compound & symmetry & case & measured & method & result \\
\hline
monoclinic SrGe$_{5}$(P$_{2}$Se$_{6}$)$_{3}$ & Pc, No. 7 & - & - & HSE06 & calculated E$_{gap}$ with SO coupling 2.20 eV \\
rhombohedral Pb$_{4}$Zr$_{3}$TiO$_{12}$ & R3m, No. 160 & - & - & HSE06 & calculated E$_{gap}$ with SO coupling 3.80 eV; crystallographic density D$_{x}$ 7.93 g/cm³ \\
triclinic Ga$_{4}$Al$_{6}$BiSb$_{7}$As$_{2}$ & P1, No. 1 & - & - & r²SCANh & calculated E$_{gap}$ with SO coupling 1.35 eV; crystallographic density D$_{x}$ 4.93 g/cm³; decomposition energy ΔE$_{d}$ (compound minus competing phases) 27 meV per atom \\
monoclinic CsCuZnTiSe$_{4}$ & Pc, No. 7 & - & - & HSEsol & calculated E$_{gap}$ with SO coupling 2.64 eV; decomposition energy ΔE$_{d}$ (compound minus competing phases) 40 meV per atom \\
orthorhombic La$_{9}$Bi$_{7}$O$_{16}$Se$_{8}$ & Amm2, No. 38 & - & - & HSE06 & calculated E$_{gap}$ with SO coupling 2.57 eV; crystallographic density D$_{x}$ 7.66 g/cm³; decomposition energy ΔE$_{d}$ (compound minus competing phases) 3 meV per atom \\
tetragonal Ba$_{8}$HfTi$_{7}$O$_{24}$ & I4mm, No. 107 & - & - & HSE06 & calculated E$_{gap}$ with SO coupling 3.39 eV; crystallographic density D$_{x}$ 6.34 g/cm³; decomposition energy ΔE$_{d}$ (compound minus competing phases) 6 meV per atom \\
K6LiCu3Si2As6 & R32 & - & - & HSE06 & calculated E$_{gap}$ with SO coupling 0.65 eV \\
CaSnN2 & R-3m & temperature: 300, carriers: electrons, doping: 19 & band gap 2.3 eV (UV-vis diffuse reflectance) & r²SCAN's bands with HSE06's correction to the gap (with spin-orbit coupling) & calculated E$_{gap}$ with SO coupling 2.84 eV \\
Y3Au3Sb4 & I-43d & temperature: 600, carriers: holes, doping: 19 & - & r²SCAN's bands with HSE06's correction to the gap (with spin-orbit coupling) & calculated E$_{gap}$ with SO coupling 0.88 eV \\
monoclinic Ca$_{3}$ZrTi$_{2}$Si$_{3}$O$_{15}$ & C2/c, No. 15 & - & - & PBE0 & calculated E$_{gap}$ with SO coupling 5.79 eV; crystallographic density D$_{x}$ 3.66 g/cm³; decomposition energy ΔE$_{d}$ (compound minus competing phases) 9 meV per atom \\
orthorhombic La$_{3}$AlTe$_{6}$ & Cmc2$_{1}$, No. 36 & temperature: 900, carriers: holes, doping: 19 & - & r²SCAN's bands with HSE06's correction to the gap (with spin-orbit coupling) & calculated E$_{gap}$ with SO coupling 1.66 eV \\
rhombohedral Bi$_{6}$TeO$_{12}$ & R$\bar{3}$, No. 148 & temperature: 900, carriers: electrons, doping: 19 & - & r²SCAN's bands with HSE06's correction to the gap (with spin-orbit coupling) & calculated E$_{gap}$ with SO coupling 3.37 eV \\
TiFeCoAl & F-43m & temperature: 300, carriers: electrons, doping: 19 & - & r²SCAN's bands with HSE06's correction to the gap (with spin-orbit coupling) & calculated E$_{gap}$ with SO coupling 1.43 eV \\
Th3P4-type Th$_{3}$Sb$_{4}$ & - & temperature: 600, carriers: electrons, doping: 19 & - & r2SCAN & calculated E$_{gap}$ with SO coupling 0.10 eV \\
RbBa2Al5Si3O16 & P1 & - & - & HSE06 & calculated E$_{gap}$ with SO coupling 6.11 eV \\
trigonal La$_{14}$Ti$_{12}$O$_{45}$ & P$\bar{3}$, No. 147 & - & - & r²SCANh & calculated E$_{gap}$ with SO coupling 3.90 eV; crystallographic density D$_{x}$ 6.18 g/cm³; decomposition energy ΔE$_{d}$ (compound minus competing phases) 35 meV per atom \\